Simulation summary

HSE06 predicts that Zr3VTe8 (C2/m, monoclinic) has a theoretical band gap of 0.00 eV.
r2SCAN predicts that SrGa2Al (Pnma) has a nearest neighbours (Ga–Ga) of 2.54 Å, a nearest neighbours (Ga–Al) of 2.61 Å and a nearest neighbours (Sr–Ga) of 3.26 Å.
r2SCAN gives BiNi2Se3 (P-3m1, trigonal) a states at the Fermi level per eV per atom of its element (Bi 6s) of 0.010, a states at the Fermi level per eV per atom of its element (Bi 6p) of 0.75, a states at the Fermi level per eV per atom of its element (Ni 3d) of 0.46 and a states at the Fermi level per eV per atom of its element (Se 4p) of 0.25.
r2SCAN predicts that Pd5Te (C2/m, monoclinic) has a mean Bader charge (Pd) of -0.10 e and a mean Bader charge (Te) of 0.48 e.
r2SCAN predicts that Na2FeSe2 (Ibam, orthorhombic) has a mean Bader basin volume (Na) of 10.0 Å³, a mean Bader basin volume (Fe) of 13.6 Å³ and a mean Bader basin volume (Se) of 40.7 Å³.
r2SCAN+U gives AgFeF5 (C2/c, monoclinic) an electron mass (along b) of 2.2 m_e, an electron mass (at 6° from a) of 4.2 m_e and an electron mass (at 6° from the normal to the ab plane) of 43 m_e.
r2SCAN+SOC predicts that KBe2CrF8 (R-3, rhombohedral) has a magnetic anisotropy constant of -0.035 MJ/m³, a magnetic anisotropy energy of -0.033 meV per magnetic atom and a spin magnetisation of 0.23 T.
r2SCAN gives Sc6CSe5 (C2/m) a volume of 19.2 Å³/atom.
r2SCAN gives YSiO2N (Cmcm, orthorhombic) a bulk modulus of 137 GPa.
r2SCAN gives KPt4Ge4 (I422, tetragonal) a reflectance (450 nm) of 49 %, a reflectance (550 nm) of 53 %, a reflectance (633 nm) of 46 % and a reflectance (650 nm) of 45 %.
r2SCAN gives Sc2AlGe2 (P4/mbm) an energy of formation of -0.73 eV/atom.
r2SCAN predicts that YMg3Ir (P21/m, monoclinic) has a volume of 21.9 Å³/atom.
r2SCAN predicts that LiGdP4O12 (C2/c, monoclinic) has an electrons per atom (filled shells, Gd 5d) of 1.1, a band centre from the valence band top (filled shells, Gd 5d) of -3.19 eV, an electrons per atom (filled shells, Gd 4f) of 7.0, a band centre from the valence band top (filled shells, Gd 4f) of -1.82 eV, an electrons per atom (filled shells, P 3p) of 1.1 and a band centre from the valence band top (filled shells, P 3p) of -5.40 eV.
r2SCAN+rVV10 shifted to the HSE06 gap predicts that K3Na2SnAs3 (Cmce, orthorhombic) has a theoretical onset above band gap of 0.10 eV, an onset of direct absorption at 10 per μm of 2.07 eV, a direct absorption at 589 nm of 11 per μm and an efficiency of an ideal solar cell 0.5 μm thick by direct absorption of 29.6 %.
r2SCAN+rVV10 gives C24H20N6O2 (P-1, triclinic) a gap slope with pressure of 34.9 meV/GPa, a theoretical gap slope with log volume of -0.52 eV, a theoretical least direct gap slope with log volume of -0.51 eV and a hydrostatic bulk modulus of 14.9 GPa.
r2SCAN gives Ba6IrAg2 (P21/c) a states at the Fermi level of 0.68 per eV per atom.
r2SCAN predicts that NaGd2CuS4 (Cmcm, orthorhombic) has a mean electron mass of 0.78 m_e.
r2SCAN gives Hf2FeSb (P21/m) an electrons per atom (filled shells, Hf 5d) of 3.1, a band centre from the Fermi level (filled shells, Hf 5d) of -2.07 eV, an electrons per atom (filled shells, Fe 3d) of 6.8, a band centre from the Fermi level (filled shells, Fe 3d) of -2.09 eV, an electrons per atom (filled shells, Sb 5s) of 1.5 and a band centre from the Fermi level (filled shells, Sb 5s) of -10.48 eV.
r2SCAN predicts that FePdAgAu (P4mm, tetragonal) has a colour CIELAB (L*) of 82, a colour CIELAB (a*) of -1, a colour CIELAB (b*) of 3 and a colour CIELAB (C*) of 3.
r2SCAN+U gives CoPtSbO6 (P-31c, trigonal) a quadrupole coupling size (Sb) of 99.9 MHz, a highest NQR line (Sb) of 30.0 MHz, a field gradient Vzz (O) of -10.8 ×10²¹ V/m², a field gradient's asymmetry (O) of 0.53, a quadrupole coupling size (O) of 6.67 MHz and a highest NQR line (O) of 1.91 MHz.
r2SCAN+rVV10 predicts that Ca2AuSi (R3m, rhombohedral) has a bulk over shear modulus of 2.07, a longitudinal sound speed of 3.49 km/s, a transverse sound speed of 1.89 km/s, a mean sound speed of 2.11 km/s, a Debye temperature of 204 K and a minimum lattice thermal conductivity of 0.43 W/(m K).
r2SCAN gives Sr2AgSi3 (Fmmm, orthorhombic) a colour CIELAB (L*) of 69, a colour CIELAB (a*) of -2, a colour CIELAB (b*) of -6 and a colour CIELAB (C*) of 7.
r2SCAN predicts that perovskite-type LaRh3B has a volume of 15.4 Å³/atom. Measurements on it find a volume of 15.27 Å³/atom (diffraction).
HSE06 predicts that Co2Ni (Pnma, orthorhombic) has a theoretical band gap of 0.00 eV.